First-principles data

Q: What does PBEsol give for Na3AgCl3Br [Pm-3m]?
A: The mixing energy relative to Na<sub>4</sub>Cl<sub>3</sub>Br and Ag<sub>4</sub>Cl<sub>3</sub>Br in the Pm-3m structure is 14.18 meV per atom, the Poisson's ratio from the Hill-averaged bulk and shear moduli is 0.306, the polycrystalline longitudinal sound velocity is 3.817 km s⁻¹, the transverse elastic wave velocity in the polycrystal is 2.018 km s⁻¹ and the θ<sub>D</sub>^el is 238.9 K.

Task: estimate the TM result for W.
Answer: DOS near E<sub>F</sub> (about ±0.2 eV) 0.424 states/eV per atom, mean carrier speed at the Fermi energy 8.098 10⁵ m/s, ħω_p (directional average) 7.335 eV and mean ρ<sub>0</sub> × λ over crystal directions 8.934 10⁻¹⁶ Ω m²
Measurements on it find a plasma energy of 6.4 eV. Measurements on W (Im-3m) find a product of resistivity and mean free path of 10.1 10⁻¹⁶ Ω m² (film, by Fuchs' model, Fuchs-Sondheimer fit of resistivity against thickness).

Task: estimate the vdW-DF3-opt2 result for V2Te [P4/nmm] (remark: without LO-TO splitting).
Answer: highest Γ-point phonon frequency 304 cm^-1

Task: estimate the vdW-DF-C09 result for Ba<sub>2</sub>SF<sub>2</sub> [P-3m1, trigonal].
Answer: C<sub>33</sub> 90.35 GPa, C<sub>44</sub> 28.67 GPa, Poisson's ratio from the Hill-averaged bulk and shear moduli 0.307, polycrystalline longitudinal sound velocity 4.364 km s⁻¹, transverse elastic wave velocity in the polycrystal 2.303 km s⁻¹ and θ<sub>D</sub>^el 264.5 K

Q: What does r2SCAN+SOC give for Pd<sub>3</sub>AuZn<sub>4</sub> [P4/mmm, tetragonal]?
A: The mean atomic volume is 14 Å3/atom.

Task: estimate the r2SCAN result for Co3AlNi2 [P3m1].
Answer: DOS near E<sub>F</sub> (about ±0.2 eV) 0.789 states/eV per atom, spin polarization near the Fermi level -58.64 % and maximum site-projected spin moment 1.963 μ_B

Task: estimate the r2SCAN result for Fe2Co [Fd-3m].
Answer: DOS near E<sub>F</sub> (about ±0.2 eV) 0.629 states/eV per atom, spin polarization near the Fermi level -58.96 % and maximum site-projected spin moment 2.780 μ_B

Q: What does r2SCAN give for TaVNi6 [Cmmm] (+3% uniaxial strain along [100])?
A: The DOS near E<sub>F</sub> (about ±0.2 eV) is 0.527 states/eV per atom, the strain energy per atom is 9.203 meV per atom and the longitudinal stress in uniaxial tension (+) or compression (−) is 8.262 GPa.

Task: estimate the HSE06 result for InGa<sub>3</sub>P<sub>2</sub>As<sub>2</sub> [R3m, rhombohedral] ([0001], [1-100] shear strain component = +2.25%).
Answer: average nearest-neighbour interatomic distance 2.430 angstrom, minimum distance from P to its nearest neighbors 2.370 angstrom and longest P–neighbour distance in the first coordination sphere 2.549 angstrom

Task: estimate the DD-r2SCANH result for KInO<sub>2</sub> [P-3m1, trigonal].
Answer: computed E<sub>g</sub>^dir 4.977 eV

Q: What does r2SCAN give for ScZr<sub>4</sub>Cd [Cmmm, orthorhombic] (remark: doubtful: it relaxed to a cell whose proportions differ from the given one's by over 8%)?
A: The lowest ω<sub>opt</sub>(Γ) (< 0 if imaginary) is 65.21 cm^-1.

Q: What does LDA give for WNi<sub>3</sub>In<sub>2</sub> [P4/mmm, tetragonal]?
A: The mean atomic volume is 14 Å3/atom.

Q: What does r2SCAN+D3(BJ) give for HfMoS<sub>3</sub>Te [P3m1, trigonal] (pressurized to 4 GPa)?
A: The lattice parameter a is 3.312 angstrom, the lattice parameter c is 12.46 angstrom, the volumetric mass density is 6.990 g/cm^3 and the average nearest-neighbour interatomic distance is 2.515 angstrom.

Q: What does r2SCAN+rVV10 give for BN [Fmm2] (+3.6% shear strain between [001] and [010])?
A: The strain energy per atom is -0.140 meV per atom and the τ is -0.136 GPa.

Task: estimate the HSE06 result for Y<sub>2</sub>Ni<sub>2</sub>Cu [Immm, orthorhombic].
Answer: mean atomic volume 18 Å3/atom

Q: What does PET-OMat-S (machine-learned potential) give for Ca<sub>2</sub>Fe<sub>4</sub>B<sub>4</sub>ON [Cmmm, orthorhombic]?
A: The mean atomic volume is 12 Å3/atom.